Calculated properties

## ZrTaN2 (P-6m2)
PET-MAD-S 1.6 (machine-learned potential) results
ΔEf: -1.6 eV atom⁻¹

## monoclinic Cs₂Fe₂Cl₃I₃ (No. 8)
MACE-MPA-0 (machine-learned potential) results
remark: doubtful: it relaxed to a cell whose proportions differ from the given one's by over 8%; without LO-TO splitting
highest optical phonon frequency at Γ: 271 cm⁻¹

## trigonal Pb₂ZrVS₆ (No. 164)
SevenNet-l3i5 (machine-learned potential) results
remark: without LO-TO splitting
highest optical phonon frequency at Γ: 365 cm⁻¹

## tetragonal Re₂AuGa (No. 123)
DFT-PBEsol results
a: 3.009 Å
c-axis lattice parameter: 6.577 Å
theoretical density: 17.82 g/cc
mean NN distance: 2.643 Å

## rhombohedral MgHfO₃ (magnesium hafnate) (No. 155)
MACE-MPA-0+D3(BJ) (machine-learned potential) results
minimum optical phonon frequency ω_min at the Γ point (imaginary modes negative): 137.1 cm⁻¹

## orthorhombic RuCoNiSi₆ (No. 44), (001)-plane biaxial strain: +0.5%
PET-OMat-S (machine-learned potential) results
strain energy per atom: 0.443 meV atom⁻¹
mean in-plane stress (negative in compression): 1.027 GPa

## YSc2N3 (C2/m)
DFT-PBE results
remark: doubtful: the gap is so narrow that the bands may be crossed or inverted
calculated direct band gap: 0.536 eV

## Ba2ZrTiO6 (P4/mmm), -1% uniaxial strain along [110]
DFT-PBEsol results
mean transverse normal strain: 0.242 %

## MnBi₂Se₄, atomically thin sheet
DFT-PBEsol results
largest atomic spin magnetic moment: 4.233 Bohr magnetons

## orthorhombic Na₂GeO₃ (sodium metagermanate) (No. 36), (001)-plane biaxial strain: -3%
DFT-r2SCAN results
calculated direct band gap: 4.094 eV

## trigonal Lu₂Ge₂O₅ (No. 164)
DFT-PBEsol results
mh* (harmonic average over directions): 1.792 m0

## nevskite (bismuth monoselenide) (No. 164), (0001)-plane biaxial strain: -1.6%
SevenNet-l3i5+D3(BJ) (machine-learned potential) results
cell volume per atom: 29 A^3/atom
experiment: unstrained BiSe (Fm-3m): volume = 26.87 Å³/atom (diffraction)

## Ge3Sb4 (P63/m)
PET-OMat-S (machine-learned potential) results
bulk elastic modulus: 26 GPa

## rhombohedral SnGe₄ (No. 160), (010)-plane biaxial strain: +2.4%
MACE-MPA-0 (machine-learned potential) results
strain energy per atom: 10.03 meV atom⁻¹
mean in-plane stress (negative in compression): 2.515 GPa

## β-titanium
LDA (VWN) results
DOS within ~0.2 eV of EF: 2.292 states/eV per atom
mean Fermi velocity ⟨vF⟩: 2.966 10⁵ m/s

## monoclinic K₃GaSe₃ (No. 14), (010)-plane biaxial strain: -4.5%
HSE06@PBE results
calculated direct band gap: 3.110 eV